Calculated properties

When Ge1 Pb1 S1 Te1 in #160 is calculated with DFT-PBEsol, the C13 is 27.26 GPa, the C33 is 54.34 GPa, the C44 is 26.85 GPa, the Hill-averaged Poisson ratio is 0.253, the speed of sound (longitudinal, polycrystalline) is 3.331 km/s and the polycrystalline transverse sound velocity is 1.915 km/s.
We ran DFT (r2SCAN) on Co3 O6 Pd2 Pt1 in #12 ((010)-plane biaxial strain: +1.5%) and found that its calculated electronic band gap is 0.0 eV.
We ran PET-OMAD-S (machine-learned potential) on C5 Hf1 Ti3 W1 in #160 (+3% uniaxial deformation along [0001]) and found that its volume per atom is 11 Å³/atom.
When ordered Mg0.25Cd0.25Zn0.5O in #38 is calculated with PBE+D4, the me* is 0.17 m_e.
When Ta1 Te2 in #166 (+3% uniaxial deformation along [11-20]) is calculated with DFT (LDA) (remark: without LO-TO splitting), the maximum zone-center phonon frequency (no LO-TO splitting) is 215 cm⁻¹.
When Ba2 O8 Ti3 Y1 in #123 (under +4.5% shear between [001] and [100]) is calculated with DFT-PBE, the ⟨dNN⟩ is 2.128 Å, the minimum distance from Ti to its nearest neighbors is 1.959 Å and the longest Ti bond length in the first coordination shell is 2.110 Å.
When CdI2-type SnSe2 ((0001)-plane biaxial strain: -2%) is calculated with MACE-MPA-0+D3(BJ) (machine-learned potential), the volume per atom is 25 Å³/atom. In experiments on unstrained SnSe2 (P-3m1), the volume is 25.74 Å³/atom (diffraction).
When As2 Cl2 Sb1 Ta1 in #156 is calculated with PBE+D3(BJ), the formation enthalpy is -0.2 eV/atom.
We ran DFT-PBE on Si1 Ta2 Zn1 in #47 (using the Ta2ZnGe cell parameters) and found that its ⟨dNN⟩ is 2.819 Å and its avg. NN distance at the Si site (12 neighbors) is 2.846 Å.
When Na3Cl2I in P-3m1 (+2.4% biaxial strain in the (0001) plane) is calculated with DFT (LDA), the lowest optical-branch frequency at the BZ center (negative for an imaginary mode) is 65.98 cm⁻¹.
We ran BLYP on Ge1 Pt6 Si2 in #189 (-3% uniaxial deformation along [11-20]) and found that its near-Fermi-level density of states (DOS, window half-width ≈ 0.2 eV) is 0.217 states/eV per atom.
When HfNbTi2O8 in Cmm2 (at 2.5 GPa) is calculated with DFT-PBEsol (remark: doubtful), the near-Fermi-level density of states (DOS, window half-width ≈ 0.4 eV) is 0.347 states/eV per atom and the spin polarization near EF is 34.76 %.
We ran PBE+D3 on ordered Sn2.5Ge0.5Pb2 in #44 and found that its near-Fermi-level density of states (DOS, window half-width ≈ 0.2 eV) is 0.148 states/eV per atom.
We ran DFT (r2SCAN) on a nanosheet of ordered W0.5Mo0.5Se2 (both in-plane lattice constants changed by +2%) and found that its lowest optical-branch frequency at the BZ center (negative for an imaginary mode) is 99.51 cm⁻¹.
When ordered Zr0.5Ti0.5Se2 in #10 ((100)-plane biaxial strain: -1.2%) is calculated with r2SCAN+D3(BJ), the volume per atom is 23 Å³/atom. As measured, unstrained Zr0.5Ti0.5Se2 (P2/m) has a volume of 23.13 Å³/atom (diffraction).
We ran DFT-PBE on Co2 Ru1 in #38 and found that its magnetization M is 0.7 μB per atom.
When SiGe in Pmma (-2.4% biaxial strain in the (100) plane) is calculated with PW91, the lowest optical-branch frequency at the BZ center (negative for an imaginary mode) is 91.94 cm⁻¹.
When Ge5 Si7 in #8 is calculated with RPBE (remark: doubtful: it includes the strain energy of another functional's geometry), the formation enthalpy is 0.0 eV/atom.
We ran DFT-PBEsol on perovskite Ti3AlC and found that its crystallographic density Dx is 4.264 g/cc, its ⟨dNN⟩ is 2.243 Å, its unit-cell edge length a is 4.143 Å and its avg. NN distance at the Al site (12 neighbors) is 2.929 Å. Experimentally, Ti3AlC (Pm-3m) has a = 4.156 Å (powder).
When Ir2Pt3PdSi3 in Amm2 (on the lattice of Co2Pt3PdSi3) is calculated with DFT (r2SCAN), the near-Fermi-level density of states (DOS, window half-width ≈ 0.2 eV) is 0.448 states/eV per atom.
We ran DFT-PBE on Ca2 Co1 S6 W1 in #225 (pressurized to 8 GPa) and found that its volume per atom is 19 Å³/atom.
When a sheet of SnCl5 is calculated with PET-OMAD-S (machine-learned potential), the formation enthalpy is -0.4 eV/atom.
We ran DFT-PBEsol on Re2N3F3 in C2 (+1.5% uniaxial strain along [001]) and found that its unit-cell edge length a is 8.482 Å, its b is 5.149 Å, its c is 4.672 Å, its crystallographic density Dx is 7.703 g/cc, its ⟨dNN⟩ is 1.858 Å and its minimum distance from F to its nearest neighbors is 1.984 Å.
We ran DFT (r2SCAN) on omega-Zr and found that its lowest optical-branch frequency at the BZ center (negative for an imaginary mode) is 88.35 cm⁻¹.
We ran DFT (r2SCAN) on C2 P1 Ta1 in #156 and found that its near-Fermi-level density of states (DOS, window half-width ≈ 0.2 eV) is 0.239 states/eV per atom.
We ran DFT (r2SCAN) on ZrPdSn in F-43m (remark: doubtful: the cell isn't fully relaxed) and found that its speed of sound (longitudinal, polycrystalline) is 5.090 km/s, its polycrystalline transverse sound velocity is 2.744 km/s and its Debye temperature from elastic wave velocities is 328.4 K.
When Bi1 Li2 Nb1 O6 in #146 (+1% uniaxial deformation along [0001]) is calculated with DFT-PBE, the me* is 0.64 m_e.
When a sheet of Ge2MoCrTe6 is calculated with DFT-PBEsol, the near-Fermi-level density of states (DOS, window half-width ≈ 0.2 eV) is 0.316 states/eV per atom, the spin polarization near EF is 12.96 % and the largest on-site spin moment is 2.855 Bohr magnetons.
We ran PET-MAD-S 1.6 (machine-learned potential) on ordered InP0.4As0.6 in #44 and found that its arithmetic mean of the Voigt and Reuss shear moduli is 26.27 GPa, its modulus of elasticity (Hill average) is 68.64 GPa, its Hill-averaged Poisson ratio is 0.306, its Vickers hardness predicted by an empirical model is 3.967 GPa, its speed of sound (longitudinal, polycrystalline) is 4.240 km/s and its polycrystalline transverse sound velocity is 2.240 km/s.
We ran DFT-PBEsol on Bi1 O3 Sc1 in #221 and found that its formation enthalpy is -2.1 eV/atom.
When O5 V1 W1 in #26 is calculated with DFT-PBEsol, the volume per atom is 16 Å³/atom.
We ran MACE-MPA-0 (machine-learned potential) on Mn1 Mo1 N2 in #187 (remark: not the ground state) and found that its C44 is 145.9 GPa, its Hill-averaged Poisson ratio is 0.238, its speed of sound (longitudinal, polycrystalline) is 7.816 km/s, its polycrystalline transverse sound velocity is 4.580 km/s and its Debye temperature from elastic wave velocities is 721.1 K.